Calculated properties

formula  symmetry  case  theory  remark  result  measured
alpha-quartz silica  P3<sub>2</sub>21, #154  under an applied pressure of 8 GPa  DFT-r2SCAN  -  computed smallest direct gap 7.294 eV  SiO2 (P42/mnm) at ambient pressure: optical gap 8.75 eV (single crystal, 290 K, optical absorption threshold)
RbHS (rubidium hydrosulfide)  P2<sub>1</sub>/m, #11  -  DFT-r2SCAN  -  static dielectric constant 5.8  -
MgHgSn<sub>2</sub>P<sub>4</sub>  I-4, #82  -  MACE-MPA-0 (machine-learned potential)  -  lowest optical phonon at the zone centre (negative if imaginary) 41.58 cm⁻¹  -
Y4Au3Li  P4/mmm  -1.2% biaxial strain in the (001) plane  DFT-PBEsol  -  density of states within about 0.2 eV of the Fermi level 0.691 states/eV per atom; energy relative to the unstrained cell 2.384 meV/atom; mean in-plane stress, positive in tension -1.453 GPa  -
Nb<sub>2</sub>V<sub>3</sub>Fe  R-3m, #166  +3% biaxial strain parallel to (0001), zero out-of-plane strain  MS1  -  density of states within about 0.2 eV of the Fermi level 0.817 states/eV per atom; energy relative to the unstrained cell 35.64 meV/atom; mean in-plane stress, positive in tension 12.38 GPa  -
ordered GaP<sub>0.8</sub>Sb<sub>0.2</sub>  I-4m2, #119  -  GFN1-xTB (tight binding)  -  bulk modulus 66 GPa  -
BaPtBiO6  P312  -  MS2  -  density of states within about 0.2 eV of the Fermi level 0.879 states/eV per atom  -
NaLuS<sub>2</sub> (sodium lutetium sulfide)  R-3m, #166  biaxially strained by +3% in the (0001) plane  rev-vdW-DF2  -  volume 22.3 Å³/atom  unstrained NaLuS2 (R-3m): volume 21.69 Å³/atom (300 K, diffraction)
CaAuLi  Imm2, #44  under an applied pressure of 4.5 GPa  DFT-HSE06  -  lowest optical phonon at the zone centre (negative if imaginary) 58.59 cm⁻¹  -
RbBrF<sub>2</sub>  R-3m, #166  biaxially strained by -1.5% in the (0001) plane  vdW-DF-cx  -  volume 25.7 Å³/atom  -
rhombohedral potassium niobate  -  +2% biaxial strain parallel to (0001), zero out-of-plane strain  DFT-r2SCAN  -  static dielectric constant 23.7  unstrained KNbO3 (Amm2): static permittivity 700 (293 K, approximate value)
Ba<sub>2</sub>InO<sub>3</sub>Br  P4/nmm, #129  biaxially strained by -1% in the (001) plane  GW (G0W0@HSE06)  -  computed smallest direct gap 4.456 eV  -
MgGa<sub>3</sub>O  Pm-3m, #221  -  DFT (LDA)  without LO-TO splitting  highest zone-center phonon frequency 172 cm-1  -
PbSi2Ge3  P3m1  -  DFT-r2SCAN  without LO-TO splitting  highest zone-center phonon frequency 385 cm-1  -
BaPdAlGa  R3m, #160  -  SCAN+rVV10  -  volume 24.8 Å³/atom  -
Fe2Pd2Al  R-3m  -  r2SCAN+rVV10  -  density of states within about 0.2 eV of the Fermi level 0.629 states/eV per atom; spin polarisation near the Fermi level -53.77 %; largest spin moment on one atom 3.044 μB  -
BaSrSn<sub>2</sub>N<sub>4</sub>  I-4, #82  ε_[110] = +1%, uniaxial  DFT-HSE06  -  computed smallest direct gap 2.260 eV  -
TiIr2Au  P4/mmm  -  DFT-PBEsol  -  volume 14.7 Å³/atom  -
ordered AgCl<sub>0.75</sub>Br<sub>0.25</sub>  Pm-3m, #221  -  r2SCAN-L  -  volume 22.3 Å³/atom  -
Co<sub>4</sub>Ti<sub>3</sub>Al  Im-3m, #229  cell parameters taken from Co<sub>4</sub>Ti<sub>3</sub>Fe  DFT-r2SCAN  -  density of states within about 0.2 eV of the Fermi level 0.454 states/eV per atom; spin polarisation near the Fermi level 82.18 %; largest spin moment on one atom 1.173 μB  -
rutile tin dioxide  -  biaxially strained by -1.2% in the (100) plane  r2SCAN0  -  computed band gap 4.53 eV  SnO2 (P42/mnm): band gap 3.5 eV (n-type electrode)
Y<sub>2</sub>AgAuTe  P-6m2, #187  -  DFT-r2SCAN  -  volume 26.6 Å³/atom  -
Ag<sub>2</sub>Ga<sub>2</sub>SeTe<sub>3</sub>  C2, #5  -  MACE-MPA-0 (machine-learned potential)  without LO-TO splitting  highest zone-center phonon frequency 200 cm-1  -
NbWVC<sub>3</sub>  Cm, #8  -  WC  doubtful: it includes the strain energy of another functional's geometry  formation energy -0.17 eV/atom  -
Ti<sub>2</sub>MnB<sub>6</sub>  R-3m, #166  -  PET-OMat-S (machine-learned potential)  -  elastic constant C44 182.8 GPa; Poisson's ratio (Hill average) 0.187; longitudinal speed of sound in a polycrystal 10.34 km/s; transverse speed of sound in a polycrystal 6.413 km/s; elastic Debye temperature 1042 K  -
KBaAs  P6<sub>3</sub>/mmc, #194  -  evGW@r2SCAN  -  computed smallest direct gap 1.576 eV  -
LaY<sub>2</sub>Cd  Pmm2, #25  cell parameters taken from LaY<sub>2</sub>In  HISS+SOC  -  density of states within about 0.2 eV of the Fermi level 0.930 states/eV per atom; mean Fermi velocity 2.478 10⁵ m/s  -
K<sub>2</sub>CdBr<sub>4</sub>  C2/m, #12  -  DFT (LDA)  doubtful: it relaxed to a cell whose proportions differ from the given one's by over 8%  bulk modulus 25 GPa  -
Ta<sub>2</sub>Zr<sub>3</sub>  Fmmm, #69  -  DFT-r2SCAN  -  lowest optical phonon at the zone centre (negative if imaginary) 18.14 cm⁻¹  -
AgPdH<sub>3</sub>  P6<sub>3</sub>/mmc, #194  -  DFT-r2SCAN  -  bulk modulus 78 GPa  -
ZrTaSi  P4/nmm  -  TM  -  density of states within about 0.2 eV of the Fermi level 0.437 states/eV per atom  -
CdMnTe2  Pmm2  -  DFT-r2SCAN  not the ground state  formation energy -0.57 eV/atom  -